First-principles data

Crystal	Space group	Case	Functional	Remark	Result	lab value
L12-ordered CoPd$_{3}$	-	(111) face, 8.9-Å-thick slab	LDA (VWN)	-	spin polarisation in the vicinity of the Fermi level -69.92 %; max. atomic spin moment m$_{s}$ 2.134 μB	-
HfCo2	Fd-3m	neutral N interstitial, 24-atom cell	DFT-PBEsol	doubtful	spin polarisation in the vicinity of the Fermi level -19.39 %; net magnetic moment of the simulation cell (spin only) 5.042 μB; max. atomic spin moment m$_{s}$ 0.626 μB	-
TiCrFe2S4	P2/m	-	DFT-PBE	doubtful: the average over energy may be far from the value at the Fermi level itself, and can even change the other way	spin polarisation in the vicinity of the Fermi level -63.36 %	-
CoNi	R-3m	(11-20) face, 3.7-Å-thick slab	DFT-PBEsol	doubtful	spin polarisation in the vicinity of the Fermi level -80.70 %	-
B20-type manganese monogermanide	-	-	DFT-PBEsol	-	spin polarisation in the vicinity of the Fermi level 8.09 %; max. atomic spin moment m$_{s}$ 1.970 μB	ordered moment = 1.81 μB (for Mn, in a model of a helix of constant moment, at 1.8 K, by neutron diffraction, on a powder)
C14 Laves phase TiFe2	P63/mmc	-	DFT-PBE	doubtful	spin polarisation in the vicinity of the Fermi level -8.33 %; max. atomic spin moment m$_{s}$ 1.664 μB	ordered moment = 1.4 μB (for Fe, the largest, on the 6h site, at 4 K)
FeCoNi	Imm2	(010) surface, 5.2 Å film	DFT (LDA)	-	spin polarisation in the vicinity of the Fermi level -60.10 %; max. atomic spin moment m$_{s}$ 2.690 μB	-
Fe$_{2}$CoNi	P4/mmm	(110) face, 6.2-Å-thick slab	DFT-PBE	doubtful	spin polarisation in the vicinity of the Fermi level -59.17 %	-
CoFe	P-6m2	(11-20) face, 5.0-Å-thick slab	DFT-PBE	doubtful	spin polarisation in the vicinity of the Fermi level -81.93 %	-
NiFe	R-3m	(10-10) face, 5.0-Å-thick slab	DFT-PBEsol	-	spin polarisation in the vicinity of the Fermi level -67.29 %; max. atomic spin moment m$_{s}$ 2.881 μB	-
La$_{2}$NiS$_{4}$	I4/mmm	(100) face, 9.4-Å-thick slab	DFT-PBE	doubtful	spin polarisation in the vicinity of the Fermi level -53.19 %	-
WMo$_{3}$Co$_{4}$	P-6m2	Pt-on-Co substitution (next to 6 Co, 3 Mo and 3 W), Pt doping level: 25%	DFT-r2SCAN	-	spin polarisation in the vicinity of the Fermi level -17.13 %	-
bcc Fe	Im-3m	Mo substituting for Fe, 1 in 32	DFT (LDA)	-	spin polarisation in the vicinity of the Fermi level 26.58 %; net magnetic moment of the simulation cell (spin only) 64.02 μB; max. atomic spin moment m$_{s}$ 2.282 μB	-
CoAgAl$_{2}$	P4/mmm	(110) face, 6.0-Å-thick slab	DFT (LDA)	doubtful	spin polarisation in the vicinity of the Fermi level -9.00 %; max. atomic spin moment m$_{s}$ 0.173 μB	-
half-Heusler NiMnSb	F-43m	-	DFT-PBE	doubtful: the average over energy may be far from the value at the Fermi level itself, and can even change the other way	spin polarisation in the vicinity of the Fermi level 96.45 %	-
marcasite iron ditelluride	Pnnm	neutral Fe vacancy defect, 24-atom host supercell	DFT-PBE	doubtful: the smearing may have much effect on the result	spin polarisation in the vicinity of the Fermi level -5.83 %; net magnetic moment of the simulation cell (spin only) 0.737 μB; max. atomic spin moment m$_{s}$ 0.156 μB	-